formula	symmetry	system	expt.	functional	remark	result
TiSeTe	P-6m2	Sb substituting for Te, 1 in 8	-	MACE-MPA-0 (machine-learned potential)	doubtful: it includes the strain energy of another functional's geometry	ΔE_sub 1.00 eV
ordered Mg0.5Zn0.5O	No. 166	neutral antisite Mg on the Zn sublattice (Mg_{Zn}), 28-atom simulation cell	Mg0.5Zn0.5O (alloy, P63mc): band gap = 4.5 eV (film)	HSE06@PBE	-	computed max. energy gap near EF 4.327 eV; computed E_LUMO − E_HOMO 4.327 eV
MoPtNi(100) surface	No. 44	5.4 Å thin film	-	GGA-PBE	-	N(E) within ~0.2 eV of EF 0.779 states/eV per atom
InGaS3(11-20) surface	No. 161	12.9 Å thin film	-	PW91	-	ionization energy 6.20 eV
α-ZrSi	Pnma	(001) surface, 5.3 Å film	-	WC	doubtful: it includes the strain energy of another functional's geometry	γ_surf 2.49 J/m²
SnSi2Ge3	No. 31	-	-	r²SCAN	-	V/N 23.6 Å^3/atom
copper disulfide	No. 205	-	-	SevenNet-l3i5 (machine-learned potential)	-	formation energy -0.11 eV per atom
half-Heusler TiPtSn	-	La at the Ti position (La_{Ti}), site fraction 1/8	-	GGA-PBEsol	-	lattice parameter along the a axis 6.237 Å; average distance from the dopant site to its 4 nearest neighbors 2.822 Å; relative variation of the volume per atom 4.093 %